DFT results

trigonal Ge2LaPt2Sc in P-3m1, trigonal by r2SCAN -> nearest neighbours (Pt–Ge) 2.53 Å, nearest neighbours (Sc–Pt) 2.87 Å, nearest neighbours (La–Ge) 3.29 Å
C15H14INO in P21 by r²SCAN+rVV10 -> mean Bader basin volume (C) 10.0 Å³, mean Bader basin volume (H) 6.5 Å³, mean Bader basin volume (O) 14.7 Å³, mean Bader basin volume (N) 10.9 Å³, mean Bader basin volume (I) 44.6 Å³
Li2WSiN4 in I-4 by r2SCAN -> cohesive energy with spin-orbit coupling 5.27 eV/atom
monoclinic As2La4SnTe in P2/m, monoclinic by r²SCAN+rVV10 -> mean interband ε2 from 800 to 2500 nm 15
tetragonal F2OSb4Sr8 in I4/mmm, tetragonal by r²SCAN+rVV10 -> gap slope with pressure -34.6 meV/GPa, calculated gap slope with log volume 1.61 eV, calculated least direct gap slope with log volume 1.61 eV, hydrostatic bulk modulus 46.6 GPa
cubic HfMoV4 in F-43m, cubic by r2SCAN -> colour CIELAB (L*) 85, colour CIELAB (a*) -2, colour CIELAB (b*) 4, colour CIELAB (C*) 5
cubic V in Pm-3n, cubic by r2SCAN -> colour CIELAB (L*) 82, colour CIELAB (a*) -1, colour CIELAB (b*) 6, colour CIELAB (C*) 6
La2Al3Sn in Pmm2 by r2SCAN -> interband ε2 (3 eV) 16, interband ε2 (5 eV) 9.2
orthorhombic Cl5CsMgRb2 in Immm, orthorhombic by HSE06 -> calculated least direct gap 6.11 eV, calculated band gap with spin-orbit coupling 6.09 eV
tetragonal AsBiCa2Cs2 in P4mm, tetragonal by r²SCAN shifted to the HSE06 gap + SOC -> refractive index at 589 nm (across c) 3.07, refractive index at 589 nm (along c) 3.47
trigonal CaCoF6Sr in P-31c, trigonal by r²SCAN+U -> energy above hull 75 meV/atom, density 3.57 g/cm³
monoclinic AuNb2Ta8 in C2/m, monoclinic by r2SCAN -> states at the Fermi level 0.81 per eV per atom
Sr2NiPaO6 in C2/m by HSE06 -> calculated least direct gap 2.03 eV, calculated band gap with spin-orbit coupling 1.69 eV
orthorhombic Ca2N3P in Cmce, orthorhombic by r2SCAN -> shear modulus 76.7 GPa, Young's modulus 192 GPa, Poisson ratio 0.25, density 3.38 g/cm³, hydrostatic bulk modulus 129 GPa, universal anisotropy index 0.80
Y2Co2Ag in P4/mbm by r2SCAN -> states at the Fermi level per eV per atom of its element (Y 4d) 0.55, states at the Fermi level per eV per atom of its element (Co 3d) 0.72, states at the Fermi level per eV per atom of its element (Ag 4d) 0.039
rhombohedral Ca4CoO6 in R-3c, rhombohedral by r²SCAN+U -> log moment slope with log volume 1.18, hydrostatic bulk modulus 124 GPa
monoclinic B2CoO6Sr2 in C2/m, monoclinic by HSE06 -> calculated least direct gap 4.67 eV
orthorhombic NiTaTe5 in Cmcm, orthorhombic by r²SCAN+rVV10 -> plasma frequency 2.98 eV, rms Fermi velocity 6.13 ×10⁵ m/s, resistivity times mean free path 36.5 ×10⁻¹⁶ Ω m², lowest plasma frequency 1.36 eV, highest plasma frequency 4.13 eV, resistivity times mean free path along best axis 20.9 ×10⁻¹⁶ Ω m² [experiment: plasma energy = 2.6 eV (single crystal, along c, Drude-Lorentz fit to polarized infrared reflectance)]
rhombohedral Au3Zn3Zr2 in R3m, rhombohedral by r2SCAN -> states at Fermi level with spin-orbit coupling 0.22 per eV per atom
Cu2HfSeS2 in C2/m by r2SCAN -> electron density of states mass 1.1 m_e, effective density of conduction states at 300 K 3e+19 per cm³, distance to the next conduction band 0.61 eV, hole mass 0.87 m_e, hole density of states mass 1.3 m_e, effective density of valence states at 300 K 3.7e+19 per cm³
orthorhombic Ag2Ga9La3 in Immm, orthorhombic by r2SCAN -> volume 20.6 Å³ per atom
tetragonal Ca2NiRh3Sn4 in P-4m2, tetragonal by r2SCAN -> resistivity times mean free path along worst axis 28.2 ×10⁻¹⁶ Ω m²
monoclinic As2InK2 in C2/m, monoclinic by r²SCAN+rVV10 -> volume 29.5 Å³ per atom
cubic F6Rb2Zn in Fm-3m, cubic by r2SCAN -> largest spin moment within a sphere 0.44 μB